Computed values

1. ordered Ga₀.₆Al₀.₄Sb in R3m, rhombohedral, biaxial ε∥ = +3%, (0001) plane: PBE volume 31.5 Å³ per atom
2. InBNSb in Cm: PBE+D3(BJ) volume 18.2 Å³ per atom
3. fluorite-type PtSn₂ in Fm3̄m, cubic: r2SCAN volume 22.8 Å³ per atom; vs experimental value: volume 22.19 Å³/atom (diffraction)
4. GeSi3O8 in P2/m: PW91 volume 8.4 Å³ per atom